DFT results

According to DFT-HSE06, PtWSe4 (R-3m) (1 + 1 superlattice) has a calculated band gap of 0.00 eV. At the DFT-HSE06 level, MgCu2SnTe4 (P-42m) shows a calculated band gap of 0.00 eV. According to BEEF-vdW, Sc2SiSe (Cmcm) has a calculated band gap of 0.00 eV. At the WC level, CaAuBi (P63mc) shows a calculated band gap of 0.00 eV. According to DFT-PBEsol, Rb2AgAuC4 (P-4m2) (2 + 2 superlattice) has a calculated band gap of 2.06 eV. At the DFT-HSE06 level, ordered ZnGa0.5Al0.5 (C2/m) shows a calculated band gap of 0.00 eV. According to HSE12s, CsGdSeS (P2/c) (2 + 2 superlattice) has a calculated band gap of 2.49 eV. According to DFT-HSE06, post-perovskite MgGeO3 (Cmcm) has a calculated band gap of 4.71 eV. When MgGeO3 (Pbca) is measured, the optical gap is 5.68 eV (polycrystal, 295 K, diffuse reflectance). According to PBEsol+DMFT, Ca2Mn2SbAsH2 (P4mm) (1 + 1 superlattice) (remark: not the ground state) has a calculated band gap of 0.00 eV. According to DD-r2SCANH, bismuth(III) oxide (P-3m1) has a calculated band gap of 2.16 eV. Experimentally, Bi2O3 (α) has a band gap of 2.85 eV (indirect). According to TPSSh, ZrSeS (P2/m) has a calculated band gap of 1.03 eV. In the lab, ZrSeS (P-3m1) shows a band gap of 1.46 eV (single crystal, n-type, approximate). According to DFT-r2SCAN, ordered MgSe0.5S0.5 (Pmc21) (1 + 1 superlattice) has a calculated band gap of 3.69 eV. At the DFT-HSE06 level, Sc3Pt2 (P-3m1) shows a calculated band gap of 0.00 eV. According to PBEsol+DMFT, Ti2CrCo (P4/mmm) has a calculated band gap of 0.00 eV. According to PBEsol+DMFT, La2Ir3NiAs4 (P-4m2) has a calculated band gap of 0.00 eV. According to AM05, SrRhNiBi2 (P4/nmm) has a calculated band gap of 0.00 eV.